DFT results

1. FeSi-type ruthenium monosilicide, +3% axial strain along [001] at fixed cross-section: HSE06 ⟨d_NN⟩ 2.376 Å, shortest Ru–X distance (X in the first shell) 2.376 Å, maximum first-shell bond length around ruthenium 2.907 Å
2. trigonal ordered MoSe1.25Te0.75 in P3m1: r2SCAN+rVV10+SOC electron effective mass 0.66 mₑ
3. InAl2GaSb4 in I-4: rSCAN (remark: doubtful: it includes the strain energy of another functional's geometry) InAl3Sb4–InGa3Sb4 mixing energy (I-42m endmembers as reference) 2.448 meV per atom
4. trigonal In2Au2MgNa in P-3m1: r2SCAN+SOC formation energy -0.39 eV per atom
5. orthorhombic Bi2Sr2O7 in Imma, -2.4% axial strain along [001] at fixed cross-section: HSE06 theoretical lowest direct band-gap energy E_dir 2.074 eV, strain energy per atom 5.765 meV per atom, axial stress under uniaxial loading (tensile positive) -5.239 GPa
6. tetragonal ordered Mg0.4Cd0.6Se in I-4m2: r²SCAN a-axis lattice constant 4.292 Å, cell parameter along the c axis 30.16 Å, ρ 4.666 g/cm3, ⟨d_NN⟩ 2.608 Å, shortest Cd–X distance (X in the first shell) 2.651 Å, maximum first-shell bond length around cadmium 2.655 Å
7. monoclinic ordered Hf0.5Zr0.5SSe in P2/m: HSE06+D3(BJ) atomic volume 22.6 Å3/atom
8. Ta2Fe2Ir3Rh in Fmmm: AM05 theoretical E_gap 0.00 eV
9. C40 tantalum disilicide in P6422: PBEsol intrinsic resistivity at 300 K 31.9 μΩ·cm; vs experiment: resistivity 46.1 μΩ cm (bulk cast sputtering target)
10. tetragonal Ru2VZr in P4/mmm: LDA formation energy -0.30 eV per atom
11. trigonal AlGa2AsSb2 in P3m1, uniaxial strain ε = +2.25% along [0001]: PET-OMat-S (machine-learned potential) atomic volume 28.5 Å3/atom
12. tetragonal PbCs2Cl2At2 in I4/mmm, uniaxial strain ε = +1% along [110]: PBEsol (remark: without LO-TO splitting) ω_max(Γ) 129 cm^-1
13. tetragonal Ga2SbS4 in I4/m: PBEsol c44 6.53 GPa, VRH Poisson's ratio 0.244, polycrystalline longitudinal elastic wave velocity v_l 3.259 km/s, v_t (polycrystal) 1.896 km/s, Debye temperature (elastic) 222.1 K
14. monoclinic PbO2 (lead(IV) oxide) in C2/m: HSE06 atomic volume 14.7 Å3/atom; vs experiment: PbO2 (P42/mnm): volume 13.88 Å³/atom (diffraction)
15. trigonal Sn3SeTe2 in P-3m1: PBEsol shear modulus (VRH average) 31.28 GPa, VRH-averaged elastic modulus E 77.71 GPa, c11 90.75 GPa, c12 23.42 GPa, c13 37.96 GPa, c33 72.15 GPa
16. tetragonal AlCd2Ca3 in P4/mmm: r²SCAN c-axis resistivity scaling figure of merit (ρ_0λ) 16.69 10⁻¹⁶ Ω m²
17. tetragonal PtWZr6 in I4/mmm, uniaxial strain ε = -1.6% along [110]: GAM atomic volume 21.0 Å3/atom
18. AgSbS in C2/m: r²SCAN lowest zone-centre optic mode frequency (negative when imaginary) 25.12 cm^-1
19. BaSr2O3 in Immm: HSE06 atomic volume 18.5 Å3/atom
20. trigonal MoGeC2 in P3m1: MS1 formation energy 0.58 eV per atom
21. CuBiTe in Pmn21: PBEsol formation energy -0.01 eV per atom
22. trigonal Al4Ga2P3As3 in P3m1: r²SCAN theoretical lowest direct band-gap energy E_dir 1.789 eV
23. triclinic Al2SeSBr2 in P-1: SCAN+rVV10 formation energy -1.29 eV per atom
24. Rb2TaMnF6 in Fm-3m: HSE06 largest local spin magnetic moment μ_spin 4.444 μB